| compound | symmetry | system | functional | remark | result | measured |
|---|---|---|---|---|---|---|
| CaGe2 | P63mc | - | PET-OMat-S (machine-learned potential) | - | polycrystalline shear modulus in the Voigt-Reuss-Hill approximation 35.40 GPa; polycrystalline Young's modulus (Hill) 85.61 GPa; relative energy vs. the R-3m polymorph 6.21 meV/atom; polycrystalline Poisson's ratio ν (Hill average) 0.209; polycrystalline longitudinal sound velocity 4.757 km s⁻¹; transverse sound velocity vt of the polycrystalline aggregate 2.885 km s⁻¹ | - |
| breithauptite (NiSb) | P63/mmc | +2% uniaxial strain along [0001] | LDA | - | cell volume per atom 16.4 Å³/atom | unstrained NiSb (P63/mmc): volume = 17.28 Å³/atom (diffraction) |
| AlB3Sb4 | No. 215 | [001]–[110] shear strain: +2.25% | LDA | doubtful: it includes the strain energy of another functional's geometry | energy difference ΔE with respect to the unstrained lattice 1.924 meV/atom | - |
| ε-FeSi | P213 | -3% uniaxial strain along [001], other dimensions held | GW (G₀W₀@PBE) | doubtful: the step to a band edge, which was taken from another method's bands, may not hold here | theoretical smallest valence-to-conduction band gap at the same k-point 0.165 eV | unstrained FeSi (cubic FeSi (B20), P213): smallest direct gap = 0.07 eV (single crystal, 7 K, spectroscopic ellipsometry) |
| perovskite CsCdF3 | - | +2% strain applied along the [110] axis | GGA-PBEsol | without LO-TO splitting | ω_max(Γ) 388 cm⁻¹ | - |
| Sn2Si3Ge5 | No. 5 | -1% strain applied along the [100] axis | PET-OMat-S (machine-learned potential) | - | cell volume per atom 24.6 Å³/atom | - |
| MnPTe3 | C2 | - | rev-vdW-DF2 | - | net spin moment 0.01 Bohr magnetons per atom | - |
| Cu2GaAlO4 | P-3m1 | +2.4% biaxial strain in the (0001) plane | GGA-PBE | - | theoretical electronic band gap 1.28 eV | unstrained CuAl0.5Ga0.5O2 (alloy, R-3m): band gap = 2.84 eV (optical absorption) |
| intermetallic SmCo3Ga2 | No. 191 | - | GGA-PBE | - | length of lattice vector a 9.058 angstrom; unit-cell edge length c 3.841 angstrom | - |
| Sn5S8Se2 | No. 164 | P-3m1 chemical order, 10% hetero-pairs | PBE+D3(BJ) | - | density 4.850 g/cm³; average distance from each atom to its closest neighbor 2.603 angstrom; length of lattice vector a 3.698 angstrom; unit-cell edge length c 29.14 angstrom | - |
| FePtNi | P3m1 | +2% biaxial strain in the (0001) plane, other dimensions held | LDA | - | net spin moment 1.23 Bohr magnetons per atom | - |
| MoSeTe | - | 2D form | HSE06@PBE | - | electron affinity (EA) 3.51 eV | - |